First-principles data

wurtzite indium nitride (P6_3mc)
functional: r2SCAN
C44: 51.02 GPa
Poisson's ratio (Voigt–Reuss–Hill average): 0.319
empirical-model Hv: 8.595 GPa
polycrystalline longitudinal sound velocity: 5.590 km s⁻¹
transverse sound velocity vt of the polycrystalline aggregate: 2.885 km s⁻¹
Debye temperature (elastic): 384.6 K
experiment: Vickers hardness = 11.2 GPa, Debye temperature = 674 K (300 K); InN (P63mc): C44 = 55 GPa (film, grazing-incidence inelastic x-ray scattering)

NbRbN2 (R-3m)
functional: PET-OMat-S (machine-learned potential)
C44: 43.34 GPa
Poisson's ratio (Voigt–Reuss–Hill average): 0.233
polycrystalline longitudinal sound velocity: 6.212 km s⁻¹
transverse sound velocity vt of the polycrystalline aggregate: 3.667 km s⁻¹
Debye temperature (elastic): 490.8 K

FeAuK2H6 (P4/mmm)
functional: PET-OMat-S (machine-learned potential)
C44: 19.78 GPa
Poisson's ratio (Voigt–Reuss–Hill average): 0.213
polycrystalline longitudinal sound velocity: 3.933 km s⁻¹
transverse sound velocity vt of the polycrystalline aggregate: 2.374 km s⁻¹
Debye temperature (elastic): 337.3 K

MgCd2Te3 (I-4m2)
functional: PET-OMat-S+D3(BJ) (machine-learned potential)
C44: 16.13 GPa
Poisson's ratio (Voigt–Reuss–Hill average): 0.369
polycrystalline longitudinal sound velocity: 3.204 km s⁻¹
transverse sound velocity vt of the polycrystalline aggregate: 1.460 km s⁻¹
Debye temperature (elastic): 151.1 K

ordered Zr0.8Ti0.2N (R-3m)
functional: PET-OMat-S (machine-learned potential)
C44: 160.2 GPa

ordered Hg0.5Zn0.5Se0.5Te0.5 (R3m)
functional: PBE
remark: doubtful
C44: 14.37 GPa
Poisson's ratio (Voigt–Reuss–Hill average): 0.349
polycrystalline longitudinal sound velocity: 3.005 km s⁻¹
transverse sound velocity vt of the polycrystalline aggregate: 1.448 km s⁻¹
Debye temperature (elastic): 155.9 K

InTlCu2Se4 (I-4)
functional: PET-OMAD-S (machine-learned potential)
C44: 28.20 GPa
Poisson's ratio (Voigt–Reuss–Hill average): 0.352
polycrystalline longitudinal sound velocity: 3.581 km s⁻¹
transverse sound velocity vt of the polycrystalline aggregate: 1.712 km s⁻¹
Debye temperature (elastic): 197.2 K

Co11Ta5 (P4mm)
functional: EAM (force field)
C44: 115.6 GPa
Poisson's ratio (Voigt–Reuss–Hill average): 0.345
polycrystalline longitudinal sound velocity: 5.102 km s⁻¹
transverse sound velocity vt of the polycrystalline aggregate: 2.482 km s⁻¹
Debye temperature (elastic): 356.1 K

WTaCN (P3m1)
functional: PET-OMat-S (machine-learned potential)
C44: 203.0 GPa

Zn3PtSe3Te (P4/mmm)
functional: PET-OMat-S (machine-learned potential)
C44: 24.61 GPa
Poisson's ratio (Voigt–Reuss–Hill average): 0.313
polycrystalline longitudinal sound velocity: 3.884 km s⁻¹
transverse sound velocity vt of the polycrystalline aggregate: 2.026 km s⁻¹
Debye temperature (elastic): 248.2 K

CuLiSb (P6_3mc)
functional: PET-OMAD-S (machine-learned potential)
C44: 18.45 GPa

NbSi4C5 (P3m1)
functional: PET-OMAD-S (machine-learned potential)
C44: 15.61 GPa

platinum (Pt) (Fm-3m)
functional: PBEsol
C44: 78.09 GPa
Poisson's ratio (Voigt–Reuss–Hill average): 0.394
polycrystalline longitudinal sound velocity: 4.185 km s⁻¹
transverse sound velocity vt of the polycrystalline aggregate: 1.749 km s⁻¹
Debye temperature (elastic): 238.8 K
experiment: C44 = 76.5 GPa (fcc), Poisson's ratio = 0.39 (298 K), longitudinal speed of sound = 3.96 km/s (polycrystal, 293 K), transverse speed of sound = 1730 m/s (293 K), Debye temperature = 234 K (bulk value, not surface)

ordered Hg0.5Cd0.5S (P6_3mc)
functional: Stillinger-Weber (force field)
C44: 29.37 GPa
Poisson's ratio (Voigt–Reuss–Hill average): 0.286
polycrystalline longitudinal sound velocity: 4.149 km s⁻¹
transverse sound velocity vt of the polycrystalline aggregate: 2.272 km s⁻¹
Debye temperature (elastic): 258.0 K

YGaN2 (R-3m)
functional: PET-MAD-S 1.6 (machine-learned potential)
C44: 70.80 GPa
Poisson's ratio (Voigt–Reuss–Hill average): 0.353
polycrystalline longitudinal sound velocity: 6.381 km s⁻¹
transverse sound velocity vt of the polycrystalline aggregate: 3.042 km s⁻¹
Debye temperature (elastic): 445.8 K

SnHg3S2Te2 (P4/mmm)
functional: PET-OMat-S (machine-learned potential)
C44: 14.05 GPa
Poisson's ratio (Voigt–Reuss–Hill average): 0.354
polycrystalline longitudinal sound velocity: 2.901 km s⁻¹
transverse sound velocity vt of the polycrystalline aggregate: 1.379 km s⁻¹
Debye temperature (elastic): 154.7 K

Sn (I4/mmm)
functional: PBEsol
remark: doubtful
C44: 18.59 GPa
Poisson's ratio (Voigt–Reuss–Hill average): 0.301
empirical-model Hv: 2.656 GPa
polycrystalline longitudinal sound velocity: 3.402 km s⁻¹
transverse sound velocity vt of the polycrystalline aggregate: 1.816 km s⁻¹
Debye temperature (elastic): 181.3 K
experiment: Sn (I41/amd): Poisson's ratio = 0.33 (293 K, annealed), Vickers hardness = 7 kgf/mm² (microhardness), longitudinal speed of sound = 3.32 km/s (polycrystal, 295 K), transverse speed of sound = 1.67 km/s (polycrystal, 295 K), Debye temperature = 199 K (calorimetric, limit T to 0 K)

CuCdZn4O6 (R3)
functional: CHGNet 0.3.0 (machine-learned potential)
C44: 19.22 GPa
Poisson's ratio (Voigt–Reuss–Hill average): 0.394
polycrystalline longitudinal sound velocity: 4.931 km s⁻¹
transverse sound velocity vt of the polycrystalline aggregate: 2.059 km s⁻¹
Debye temperature (elastic): 294.6 K

Al3GaNi3Fe (P4mm)
functional: PET-OMat-S (machine-learned potential)
C44: 112.5 GPa
Poisson's ratio (Voigt–Reuss–Hill average): 0.310
polycrystalline longitudinal sound velocity: 6.176 km s⁻¹
transverse sound velocity vt of the polycrystalline aggregate: 3.238 km s⁻¹
Debye temperature (elastic): 470.7 K

ordered InP0.6As0.4 (R3m)
functional: SevenNet-l3i5 (machine-learned potential)
C44: 25.35 GPa

GaAu3 (Pm-3m)
functional: SCAN
C44: 2.40 GPa
Poisson's ratio (Voigt–Reuss–Hill average): 0.491
polycrystalline longitudinal sound velocity: 3.007 km s⁻¹
transverse sound velocity vt of the polycrystalline aggregate: 0.406 km s⁻¹
Debye temperature (elastic): 54.16 K

Ag2Co3Lu (P6/mmm)
functional: PET-OMat-S (machine-learned potential)
C44: 42.41 GPa

Ni8CoFe2Cr (P4/mmm)
functional: MEAM (force field)
C44: 106.9 GPa

fcc iridium
functional: r2SCAN
C44: 276.5 GPa
Poisson's ratio (Voigt–Reuss–Hill average): 0.239
polycrystalline longitudinal sound velocity: 5.591 km s⁻¹
transverse sound velocity vt of the polycrystalline aggregate: 3.275 km s⁻¹
Debye temperature (elastic): 445.4 K
experiment: C44 = 262 GPa (fcc), Poisson's ratio = 0.26 (fcc, 293 K), longitudinal speed of sound = 5285 m/s (polycrystal, 293 K), transverse speed of sound = 3.05 km/s (fcc), Debye temperature = 420 K (cubic)

wurtzite HgS (P63mc)
functional: PBE
remark: doubtful
C44: 12.70 GPa
Poisson's ratio (Voigt–Reuss–Hill average): 0.366
polycrystalline longitudinal sound velocity: 3.134 km s⁻¹
transverse sound velocity vt of the polycrystalline aggregate: 1.441 km s⁻¹
Debye temperature (elastic): 161.0 K
experiment: HgS (cinnabar, P3121): longitudinal speed of sound = 2.4 km/s, transverse speed of sound = 1.27 km/s; HgS (phase not stated): Debye temperature = 152 K (calorimetric, extrapolated to 0 K)

Ga7P6As (R3m)
functional: PET-MAD-S 1.6 (machine-learned potential)
C44: 42.15 GPa
Poisson's ratio (Voigt–Reuss–Hill average): 0.240
empirical-model Hv: 7.200 GPa
polycrystalline longitudinal sound velocity: 5.679 km s⁻¹
transverse sound velocity vt of the polycrystalline aggregate: 3.323 km s⁻¹
Debye temperature (elastic): 400.4 K

CrTiSr2O6 (P4/mmm)
functional: PET-OMat-S (machine-learned potential)
C44: 107.9 GPa
Poisson's ratio (Voigt–Reuss–Hill average): 0.254
polycrystalline longitudinal sound velocity: 7.377 km s⁻¹
transverse sound velocity vt of the polycrystalline aggregate: 4.237 km s⁻¹
Debye temperature (elastic): 612.5 K

cubic cesium tin trichloride (Pm-3m)
functional: MS2
C44: 5.80 GPa
Poisson's ratio (Voigt–Reuss–Hill average): 0.311
polycrystalline longitudinal sound velocity: 3.302 km s⁻¹
transverse sound velocity vt of the polycrystalline aggregate: 1.730 km s⁻¹
Debye temperature (elastic): 177.4 K

ordered Al1.5Ga1.5N2As (P3m1)
functional: PET-MAD-S 1.6 (machine-learned potential)
C44: 57.83 GPa

Au5Sb (R32)
functional: MACE-MPA-0 (machine-learned potential)
C44: 10.71 GPa

B2 RuTi (Pm-3m)
functional: PBEsol
C44: 93.74 GPa
Poisson's ratio (Voigt–Reuss–Hill average): 0.287
polycrystalline longitudinal sound velocity: 6.675 km s⁻¹
transverse sound velocity vt of the polycrystalline aggregate: 3.647 km s⁻¹
Debye temperature (elastic): 500.8 K

ordered Si0.5Ge0.5 (P3m1)
functional: Tersoff (force field)
C44: 50.10 GPa